Simulation summary

With DFT (LDA), we obtain for Pt₂Si (I4/mmm) (at 5 GPa) a density of states within about 0.2 eV of the Fermi level of 0.245 states/eV per atom and a mean Fermi velocity of 10.51 10⁵ m/s.

With PBE+D3, we obtain for 1T-SnS₂ (-0.5% biaxial strain in the (0001) plane) a volume of 23.2 Å³ per atom.

With PBE+D3(BJ), we obtain for NaZnSb (P4/nmm) (at 1 GPa) (remark: doubtful: the cell isn't fully relaxed) a volume of 22.7 Å³ per atom. When NaZnSb (P4/nmm) at ambient pressure is measured, the volume is 24.61 Å³/atom (diffraction).

With DFT (LDA), we obtain for TiHfCAs (P4/mmm) a volume of 14.7 Å³ per atom.

Calculations on NbCo₂Al (P4/mmm) with DFT (r2SCAN) yield a volume of 12.6 Å³ per atom.

With DFT (LDA), we obtain for Ru3Ni (P-6m2) a volume of 12.5 Å³ per atom.

Calculations on β-MgPd₃ with DFT-PBE yield a density of states within about 0.2 eV of the Fermi level of 0.953 states/eV per atom and a mean Fermi velocity of 3.171 10⁵ m/s.

Calculations on NbRuPtAl (P4mm) with DFT-PBEsol yield a resistivity times mean free path, ρλ (mean over directions) of 8.903 10⁻¹⁶ Ω m², a resistivity times mean free path, ρλ (in the basal plane) of 8.365 10⁻¹⁶ Ω m², a resistivity times mean free path, ρλ (along c) of 10.22 10⁻¹⁶ Ω m², a Poisson's ratio (Hill average) of 0.326, a longitudinal speed of sound in a polycrystal of 5.430 km/s and a transverse speed of sound in a polycrystal of 2.759 km/s.

Calculations on IrHg2 (P4/mmm) with DFT (LDA) yield a computed band gap of 0.00 eV.

With GW (G0W0 from PBE), we obtain for zincite (ZnO) a computed smallest direct gap of 1.958 eV. In experiments on ZnO (P63mc), the band gap is 3.37 eV (powder, 10 K, photoluminescence).

With optB86b-vdW, we obtain for ordered ZnS₀.₅Te₀.₅ (P-4m2) a hole mass (harmonic mean over directions) of 0.235 m_e.

With DFT-PBEsol, we obtain for ordered Hf₀.₅Zr₀.₅N (P-6m2) (remark: doubtful) a mean Fermi velocity of 4.794 10⁵ m/s.